DFT results

Q: What does vdW-DF3-opt1 give for Ba5Bi2OTe in P4/mmm?
A: The theoretical band gap is 0.4 eV.

Q: What does PBEsol give for the Ni-Sn-Al compound Ni7SnAl4 in P-3m1?
A: The density of states within about 0.4 eV of the Fermi level is 0.549 states/eV per atom.

Task: estimate the G0W0+BSE result for SnF4 in C2/c.
Answer: binding energy of the lowest direct exciton 1.391 eV, energy of the lowest bright exciton 5.423 eV and refractive index at 589 nm with excitons 1.589

Q: What does PET-OMat-S (machine-learned potential) give for the Co-Cu compound CoCu6 in R-3?
A: The lowest optical phonon at the zone centre (negative if imaginary) is 142.4 cm⁻¹.

Q: What does MACE-MPA-0 (machine-learned potential) give for B2Mn6Si in Immm ((100) biaxial strain, ε∥ = -2.4%, ε⊥ = 0)?
A: The energy relative to the unstrained cell is 16.50 meV/atom and the mean in-plane stress, positive in tension is -12.20 GPa.

Q: What does RPA@r²SCAN give for strontium calcium arsenide (SrCa2As2) in P-3m1?
A: The energy of formation is -1.3 eV/atom.

Task: estimate the LDA result for Ir4Ag3 in I4/mmm (remark: doubtful: it includes the strain energy of another functional's geometry).
Answer: energy of formation 0.2 eV/atom

Q: What does HSE06+D3(BJ) give for NbNO2F6 in C2/m (at 0.5 GPa)?
A: The theoretical smallest direct gap is 6.017 eV.

Task: estimate the PET-OMAD-S (machine-learned potential) result for the W-Au compound WAu5 in P-62m.
Answer: volume 17 Å³/atom

Task: estimate the HISS result for sodium nickel lead oxide (Na2NiPbO4) in P2/m.
Answer: theoretical band gap 3.2 eV

Q: What does PET-OMat-S (machine-learned potential) give for GeLaNPd in P4/nmm (remark: without LO-TO splitting)?
A: The top optical phonon is 598 cm-1.

Experiment gives unstrained Kr (solid, Fm-3m) an electron mass of 0.5 m_e (from Wannier series of methyl iodide impurity, impurity absorption spectra).
Task: estimate the LDA result for krypton in P63/mmc ([1-100] axis strained by +2%, remaining dimensions unchanged).
Answer: mean electron mass 0.40 m_e

Task: estimate the r2SCAN result for the Pd-Ni-Sn compound Pd2NiSn4 in R-3m (remark: doubtful: the k-mesh, or the interpolation on it, may be too coarse).
Answer: lattice constant c 27.67 Å, shortest distance from Pd to its first shell of neighbours 2.598 Å and longest distance from Pd to its first shell of neighbours 2.930 Å

Task: estimate the PBEsol result for the Ru-Ga compound RuGa2 in Fddd (ε_biax = +1% in the (001) plane) (remark: doubtful: the gap is so narrow that the bands may be inverted).
Answer: hole mass (harmonic mean over directions) 0.195 m_e

Task: estimate the HSE06 result for zirconium niobium vanadium germanide (ZrNbV2Ge2) in P4mm (remark: doubtful: it includes the strain energy of another functional's geometry).
Answer: energy of formation -0.7 eV/atom

Q: What does LDA give for lead mercury sulfide (PbHg2S3) in Cc?
A: The mean electron mass is 0.24 m_e.

Task: estimate the rev-vdW-DF2 result for I2SeSr2 in P-3m1.
Answer: bulk modulus 18 GPa

Q: What does PET-OMAD-S (machine-learned potential) give for the Cu-Al-Sn compound Cu3Al2Sn in Amm2 (remark: without LO-TO splitting)?
A: The top optical phonon is 319 cm-1.

Task: estimate the HSE06 result for strontium iridium copper antimonide (Sr2Ir4CuSb3) in P-4m2.
Answer: theoretical band gap 0.0 eV

Task: estimate the TM result for 2H-tungsten telluride in P63/mmc (external pressure of 4 GPa).
Answer: median energy of the optical transitions 3.391 eV

Task: estimate the PBEsol result for MnCr in P4/nmm.
Answer: energy of formation 0.0 eV/atom

Measurements on C3H5N9 (P-1) find a volume of 9.92 Å³/atom (150 K, diffraction).
Q: What does r²SCAN+D3(BJ) give for C3H5N9 in P-1?
A: The volume is 10 Å³/atom.

Q: What does HSE06+BSE give for C2H9N4O4As in Cc (external pressure of 0.5 GPa)?
A: The binding energy of the lowest direct exciton is 2.486 eV, the energy of the lowest bright exciton is 4.869 eV and the refractive index at 589 nm with excitons is 1.775.

Task: estimate the r2SCAN result for C8Si7Ta in P3m1.
Answer: volume 11 Å³/atom

Q: What does sX-LDA give for K3SiTe3 in C2/m?
A: The theoretical band gap is 2.1 eV.

Q: What does WC give for Zr3Sb in I-4?
A: The theoretical band gap is 0.0 eV.

Task: estimate the r2SCAN result for copper cobalt tin sulfide (CuCoSnS4) in Imma.
Answer: energy of formation -0.5 eV/atom

Task: estimate the HSE06 result for calcium gallium germanide (Ca5Ga4Ge) in P4/mmm.
Answer: energy of formation -0.4 eV/atom

In the lab, Ba2MoNiO6 (Fm-3m) shows an ordered moment of 2.04 μB (for Ni, neutron powder diffraction).
Task: estimate the r2SCAN result for double perovskite Ba2MoNiO6 in Fm-3m (remark: not the ground state).
Answer: shear modulus (Hill average) 76.31 GPa, Young's modulus (Hill average) 194.7 GPa, elastic constant C11 220.9 GPa, elastic constant C12 106.6 GPa, elastic constant C44 92.64 GPa and largest spin moment on one atom 1.677 μB

Task: estimate the PET-OMat-S (machine-learned potential) result for the Cr-Mg-Ga compound Cr4MgGa in P4/nmm (remark: not the ground state).
Answer: elastic constant C44 54.21 GPa, Poisson's ratio (Hill average) 0.209, longitudinal speed of sound in a polycrystal 5.363 km/s, transverse speed of sound in a polycrystal 3.253 km/s and elastic Debye temperature 449.0 K

Task: estimate the revTPSS result for barium titanium lead oxide (BaTiPb2O6) in P4mm.
Answer: mean electron mass 0.23 m_e

Experiment gives CuInS2 (I-42d) a volume of 21.22 Å³/atom (diffraction).
Q: What does PET-MAD-S 1.6 (machine-learned potential) give for chalcopyrite copper indium disulfide?
A: The volume is 21 Å³/atom.